First-principles data

Calculations on BGa2AlN4 (space group P-42m, tetragonal) with rSCAN yield a hole effective mass (harmonic mean over directions) of 0.610 m0.

With PBEsol, we obtain for lonsdaleite Si a compression modulus of 94 GPa. When Si (Fd-3m) is measured, the bulk modulus is 100 GPa (single crystal, 298 K, from single-crystal elastic constants).

Calculations on rock-salt CaO (space group Fm-3m, cubic) with TPSS yield an atomic volume of 13.9 Å³ per atom. As measured, it has a volume of 13.91 Å³/atom (diffraction).

Calculations on La2O2Te (space group I4/mmm) with HSE06@PBE yield a calculated minimum direct energy gap of 3.298 eV.